Computed values

compound	symmetry	case	measured	functional	remark	result
Ni2TeO6	P4_2/mnm, no. 136	lattice parameters set to Cr2TeO6 values	-	PBE	-	DOS near EF (about ±0.4 eV) 0.482 states/eV per atom
Cu2ZnSnS4 (CZTS)	I-4, no. 82	(001) plane strained biaxially by -2.4%	unstrained Cu2ZnSnS4 (I-4): volume 20.02 Å³/atom (293 K, diffraction)	PET-OMat-S (machine-learned potential)	-	atomic volume 19.9 Å³/atom
rock salt indium nitride	-	-	InN (P63mc): volume 15.39 Å³/atom (diffraction)	LAK	-	atomic volume 13.0 Å³/atom
Sn2S3Te	P3m1, no. 156	-	-	PET-OMat-S (machine-learned potential)	doubtful: it includes the strain energy of another functional's geometry	ΔHf -0.03 eV/atom
GeSi3	R3m	at 4 GPa	-	GFN1-xTB (tight binding)	-	softest optical mode frequency at q = 0 (negative if unstable) 70.89 cm⁻¹
CdHgSSe	Pmm2, no. 25	+3.6% (001) biaxial strain, out-of-plane dimension fixed	-	r2SCAN	-	ΔE vs. the undeformed cell 22.78 meV per atom; mean in-plane stress (negative in compression) 3.559 GPa
GeBi2Se2Te2	Imm2	-	-	PBEsol	-	atomic volume 30.1 Å³/atom
WHfS4	P-3m1, no. 164	lattice parameters set to WMoS4 values	-	PBE+D3(BJ)	-	mean nearest-neighbour (NN) spacing 2.438 angstrom; average distance from the Hf site to its 6 nearest neighbors 2.473 angstrom
AlGaAsP	Pmm2, no. 25	(010) plane strained biaxially by +1.2%	-	r2SCAN	-	atomic volume 21.9 Å³/atom
In2AlAsSb2	Imm2, no. 44	-	-	PBE	-	atomic volume 31.9 Å³/atom
NaLaTi2O6 (sodium lanthanum titanate)	Pmm2, no. 25	-	-	r2SCAN	doubtful: it includes the strain energy of another functional's geometry	ΔHf -3.37 eV/atom
AuNiAl4	Cccm, no. 66	-	-	PBEsol	-	mass per unit volume 6.567 g/cm³; mean nearest-neighbour (NN) spacing 2.547 angstrom; cell length a 5.016 angstrom; length of lattice vector b 8.647 angstrom; c-axis lattice parameter 8.479 angstrom; average distance from the Ni site to its 10 nearest neighbors 2.555 angstrom
naquite (iron monosilicide)	-	(111) plane strained biaxially by -1%	-	PBEsol	-	ΔE vs. the undeformed cell 3.678 meV per atom; mean in-plane stress (negative in compression) -5.299 GPa
TiMn2	P63/mmc	-1.5% biaxial strain in the (0001) plane	-	PET-OMat-S (machine-learned potential)	-	ΔE vs. the undeformed cell 5.421 meV per atom; mean in-plane stress (negative in compression) -4.709 GPa
K5NaTe3	P-62m	on the lattice of K5NaSe3	-	HSE06@PBE	-	calculated minimum direct band gap 2.133 eV
NiAg2Zn	P4/mmm, no. 123	-	-	MACE-MPA-0 (machine-learned potential)	-	K0 104 GPa